Computed values

At the RPBE level, Nd3Te4 (I-43d) (remark: 4f levels left out) shows a theoretical energy gap of 0.00 eV. At the HSE level, paraelectric SbSI shows a theoretical energy gap of 2.36 eV. As measured, SbSI (Pnma) has a band gap of 1.9 eV (powder, room-temperature diffuse reflectance). At the rev-vdW-DF2 level, Sn2K2S5 (C2/c) shows a theoretical energy gap of 1.37 eV. When Sn2K2S5 (C2/c) is measured, the band gap is 2.36 eV (monoclinic). At the HSE level, γ-CuI (F-43m) shows a theoretical energy gap of 2.60 eV. When CuI (F-43m) is measured, the band gap is 2.95 eV.